First-principles data

r2SCAN run on C1 Ca4 I4 [I4/mmm] finished: average electron effective mass = 0.18 m0
PBEsol run on Nb1 O5 Ta1 [Pmm2] finished: average electron effective mass = 0.56 m0
PBEsol run on O10 Sb1 Ta3 [Pm], +0.8% uniaxial strain along [100] (remark: doubtful) finished: average electron effective mass = 1.27 m0
GLLB-SC run on high quartz (silica), +4.5% uniaxial strain along [1-100] finished: average electron effective mass = 0.56 m0 [measured: SiO2 (amorphous): electron mass 0.5 m_e (film, tunnelling effective mass, thermally grown thin oxide, Fowler-Nordheim tunnelling)]
PBEsol run on I6 Te1 Tl2 [Fm-3m] finished: average electron effective mass = 0.21 m0
PBEsol run on Au1 Cu2 I3 [P3m1] finished: average electron effective mass = 0.10 m0
r2SCAN run on SnAs2S4 [Pnma] finished: average electron effective mass = 0.28 m0
SCAN run on hafnium silicate (HfSiO4) [P2/c], at 8 GPa finished: average electron effective mass = 1.50 m0
PBE run on Ge1 Hf4 O16 Si1 Sn2 [Pmmm] finished: average electron effective mass = 0.35 m0
r2SCAN run on ordered Sc0.5In0.5N [R-3m] finished: average electron effective mass = 0.72 m0
PBE run on As1 Cl6 K2 Na1 [Fm-3m] finished: average electron effective mass = 0.55 m0
r²SCAN+D3(BJ) run on In4Se3S [R3m], at 4 GPa finished: average electron effective mass = 0.11 m0
vdW-DF-C09 run on PbSnSSe [Amm2], -0.8% uniaxial strain along [100] (remark: doubtful) finished: average electron effective mass = 0.12 m0
AM05 run on ordered MgS0.75Te0.25 [P3m1] finished: average electron effective mass = 0.25 m0
PBE run on Na3 P1 Se3 [P213] finished: average electron effective mass = 4.84 m0
PBEsol run on Al3 As2 In1 P2 [Pmm2], -1.5% biaxial strain in the (010) plane finished: average electron effective mass = 0.29 m0
PBEsol run on ordered Zr0.75Hf0.25O2 [Pmm2], +1.5% uniaxial strain along [100], other dimensions held finished: average electron effective mass = 0.78 m0
vdW-DF-cx run on Hf1 O4 Sn1 [P-4m2] finished: average electron effective mass = 0.28 m0
PBE run on rock-salt cesium iodide, +3% biaxial strain in the (001) plane, other dimensions held finished: average electron effective mass = 0.36 m0 [measured: unstrained CsI (CsCl type, Pm-3m): electron mass 0.42 m_e (band mass, not polaron mass)]
PBEsol run on Cd1 O3 Sn1 Zn1 [Pmm2] finished: average electron effective mass = 0.39 m0
LDA run on ordered W0.25Mo0.75S2 [P-6m2] finished: average electron effective mass = 0.58 m0
RPBE run on Li4 O10 Si2 Ti1 Zr1 [P4mm], -1.2% biaxial strain in the (001) plane finished: average electron effective mass = 1.97 m0
PBEsol run on ordered Ge0.5Si0.5O2 [I-4] finished: average electron effective mass = 0.55 m0
GLLB-SC run on Ge6 Si5 Sn1 [Pmm2] finished: average electron effective mass = 0.27 m0
PBEsol run on Mg3 O8 Si2 Zn1 [R-3m], +1.6% biaxial strain in the (0001) plane finished: average electron effective mass = 0.32 m0
PBE run on Ge3 N8 Si2 Sn1 [Pm], +2.25% shear strain between [001] and [010] finished: average electron effective mass = 0.32 m0
PBE run on Cs1 Fe1 S2 [Immm], +1.5% uniaxial strain along [010], other dimensions held (remark: doubtful: it relaxed to a cell whose proportions differ from the given one's by over 8%) finished: average electron effective mass = 3.21 m0
r2SCAN run on Ga5 In1 N6 [P3m1] finished: average electron effective mass = 0.16 m0
PBE run on defect chalcopyrite CdGa2S4 [I-4] finished: average electron effective mass = 0.22 m0 [measured: electron mass 0.19 m_e (single crystal, in the basal plane, 10 K, analysis of measured exciton spectra)]
r2SCAN run on Mg2 Pb1 Se1 Te2 [Imm2] finished: average electron effective mass = 0.57 m0
LDA run on La1 O6 Sc2 Y1 [P-3m1], +3% biaxial strain in the (10-10) plane finished: average electron effective mass = 0.95 m0
LDA run on Cd1 Mn1 Se1 Te1 [R3m], +2% uniaxial strain along [0001], other dimensions held (remark: not the ground state) finished: average electron effective mass = 0.69 m0